First-principles data

LAK predicts that KY(TeO3)2 (Pnma) has a formation energy from the elements of -2.1 eV per atom. r2SCANh predicts that CaNb2O6 (Pbcn) (on the r2SCAN structure) has a calculated band-gap energy of 5.1 eV. DFT-PBE gives TiAu2 (I4/mmm) a mean atomic volume of 17 A^3/atom. When it is measured, the volume is 16.74 Å³/atom (diffraction). BLYP predicts that NiTa2O6 (P42/mnm) has a calculated band-gap energy of 1.5 eV. r2SCANh predicts that GdScO3 (Pnma) (remark: in its own antiferromagnetic order) has a total magnetic moment per atom of 0.0 μB per atom. AM05 gives rhombohedral B4C (R-3m) a vL of 13.6 km s⁻¹, a shear sound velocity of 8.28 km s⁻¹ and a Debye temperature of 1396 K. When it is measured, the longitudinal speed of sound is 13780 m/s, or 13.78 km/s (rhombohedral, 300 K, nominally B4C), the transverse speed of sound is 8.9 km/s (polycrystal, ultrasonic) and the Debye temperature is 1480 K (polycrystal, from elastic constants, ultrasonic pulse-echo overlap). RPBE predicts that vulcanite CuTe (Pmmn) (remark: it relaxed far from the starting structure) has a mean atomic volume of 32 A^3/atom. Experimentally, it has a volume of 21.37 Å³/atom (diffraction). LAK gives scheelite-type BaMoO4 (I41/a) a bulk elastic modulus of 68 GPa. In the lab, it shows a bulk modulus of 56 GPa (scheelite, high-pressure synchrotron powder X-ray diffraction).